Within PBEsol, the (110) surface of Ru2CoNi in Pmmm (6.3 Å film) is found to have a density of electronic states g(E) within roughly 0.2 eV on either side of the Fermi level of 1.280 states/eV per atom, a spin polarisation of the electronic states near the Fermi level of 2.35 % and a largest local spin magnetic moment μ_spin of 1.099 μB.

a rhombohedral ordered CdS0.5Se0.5(11-20) slab in R3m, rhombohedral (slab thickness = 4.2 Å) was studied in HSE06@PBE, where its calculated band gap equals 2.85 eV.

orthorhombic NiPtFe2 in Pmmm, orthorhombic was studied in PBE, where its volume equals 12.7 Å^3/atom.

Within PBEsol, the (11-20) surface of HgSnN2 in P3m1 (5.3 Å film) is found to have an E_vac − E_VBM of 5.24 eV.

H_i[0] in trigonal Al2GaIn3N6 in P3m1, trigonal (vs. pure elements, 36 atoms/cell) was studied in rev-vdW-DF2 (remark: doubtful: it includes the strain energy of another functional's geometry), where its formation energy E_f equals 1.78 eV.

A sheet of BN in P-6m2 (2 layers) was studied in r2SCAN+rVV10 (remark: doubtful), where its E_vac − E_VBM equals 6.09 eV.

The (11-20) surface of Zn2STe in P3m1 (6.1 Å film) was studied in PBEsol, where its E_vac − E_VBM equals 5.65 eV.

Ni2PAs in P-6m2 was studied in PBEsol, where its density of electronic states g(E) within roughly 0.2 eV on either side of the Fermi level equals 0.492 states/eV per atom, its ⟨vF⟩ equals 5.649 10⁵ m/s, its isotropic shear modulus μ (Hill approximation) equals 56.56 GPa, its isotropic Young's modulus in the Voigt–Reuss–Hill (VRH) scheme equals 152.6 GPa, its C11 equals 240.7 GPa and its C12 equals 150.6 GPa.

V_Si[0] (site 2 of 4) in orthorhombic ordered Ge0.2Si0.8 in Imma, orthorhombic (supercell of 30 atoms, under germanium-rich conditions) was studied in PBE, where its formation energy E_f equals 3.10 eV.

V_Mg[0] (site 3 of 4) in trigonal ordered Mg0.5Zn0.5O in P3m1, trigonal (vs. pure elements, 48 atoms/cell) was studied in MACE-MPA-0+D3(BJ) (machine-learned potential), where its formation energy E_f equals 7.31 eV.

cubic LaH3 was studied in PET-OMAD-S (machine-learned potential), where its formation enthalpy equals -0.15 eV/atom.

a chalcopyrite AlCuS2(110) slab (slab thickness = 7.5 Å) was studied in PBEsol, where its EA equals 3.80 eV.

a cubic Ni(111) slab in Fm-3m, cubic (slab thickness = 6.1 Å) was studied in PBE, where its density of electronic states g(E) within roughly 0.2 eV on either side of the Fermi level equals 1.900 states/eV per atom, its spin polarisation of the electronic states near the Fermi level equals -82.83 % and its largest local spin magnetic moment μ_spin equals 0.698 μB.

Within PET-MAD-S 1.6 (machine-learned potential), an orthorhombic KO3Cl(100) slab in Pnma, orthorhombic (slab thickness = 20.7 Å) is found to have a surface formation energy of 0.12 J m-2.

orthorhombic AlCuTi2 in Cmmm, orthorhombic was studied in revTPSS, where its density of electronic states g(E) within roughly 0.4 eV on either side of the Fermi level equals 0.952 states/eV per atom.

Within SCAN, trigonal Al3RhRu2 in P-3m1, trigonal (remark: doubtful: it includes the strain energy of another functional's geometry) is found to have a mixing energy relative to RuAl and RhAl in the Pm-3m structure of -40.71 meV per atom.

Experiment gives SrNaAs (P-62m) a = 7.829, c = 4.585 Å (diffraction). Within PBEsol, hexagonal SrNaAs in P-62m, hexagonal is found to have an a-axis lattice constant of 7.777 Å and a lattice parameter c of 4.556 Å.

Within PBEsol, the (100) surface of MnP-type WP in Pnma (8.5 Å film) is found to have a surface formation energy of 2.53 J m-2.

a trigonal Zn3SSeTe(11-20) slab in P3m1, trigonal (slab thickness = 6.1 Å) was studied in PBEsol (remark: doubtful: it includes the strain energy of another functional's geometry), where its surface formation energy equals 0.36 J m-2.

In the lab, bulk Sc (P63/mmc) shows a band gap of 0 eV (a metal, no gap). Within r2SCAN+rVV10, a hcp Sc(10-10) slab in P63/mmc, hexagonal (slab thickness = 14.4 Å) is found to have a calculated band gap of 0.00 eV.

In the lab, undoped MgCl2 (R-3m) shows a band gap of 9.2 eV. Se substituting for Cl in beta-MgCl2 in P-3m1 (under +1% of biaxial strain in the (0001) plane, 1 in 36) was studied in PBEsol+D3(BJ), where its calculated maximum gap around the Fermi energy equals 3.873 eV and its calculated electronic gap between occupied and empty levels equals 0.362 eV.

Within PET-OMat-S (machine-learned potential), orthorhombic ordered Si1.5Ge0.5C in C2221, orthorhombic is found to have a formation enthalpy of 0.16 eV/atom.

Within r²SCAN, orthorhombic NiTiSi2 in Pmmn, orthorhombic is found to have a density of electronic states g(E) within roughly 0.2 eV on either side of the Fermi level of 0.305 states/eV per atom.

Within PBE, P_i[0] in monoclinic ordered In0.5Ga0.5P in Cm, monoclinic (vs. pure elements, 36 atoms/cell) is found to have a formation energy E_f of 2.37 eV.